Calculated properties

Formula	Space group	System	Functional	Atomic volume [Å^3/atom]	experiment
ordered Ga$_{0.75}$Al$_{0.25}$As$_{0.75}$P$_{0.25}$	Amm2, orthorhombic	-	GFN1-xTB (tight binding)	23	-
Ti$_2$N$_2$O	Cmc2$_1$, orthorhombic	-1% (100) biaxial strain	DFT-r2SCAN	16	-
10H-SiC	P3m1, trigonal	+1.2% uniaxial strain parallel to [1$\bar{1}$00]	PET-MAD-S 1.6 (machine-learned potential)	10	unstrained SiC (P3m1): volume 10.34 Å³/atom (diffraction)
ordered Ga$_{0.25}$In$_{0.25}$Al$_{0.5}$N	P4/mmm, tetragonal	4 GPa	PET-MAD-S 1.6 (machine-learned potential)	10	-
CuSbH$_4$	Cmmm, orthorhombic	-	rev-vdW-DF2	11	-
GeHfCSn	R3m, rhombohedral	-	PET-OMAD-S (machine-learned potential)	19	-
zincblende Si$_{0.5}$Sn$_{0.5}$	-	-	DFT-r2SCAN	27	-
SnC7	P-43m	-	DFT-r2SCAN	8	-
W$_5$Ge$_3$	P6$_3$/mcm, hexagonal	+2.25% (0001) biaxial strain	PET-MAD-S 1.6 (machine-learned potential)	16	-
FeCo2Pt	P2/m	-	optB86b-vdW	12	-
Ti2CrCN2	P-3m1	-	PET-OMat-S (machine-learned potential)	10	-
Ti$_6$GaSb	P$\bar{6}$m2, hexagonal	2.5 GPa	DFT-PBE	17	-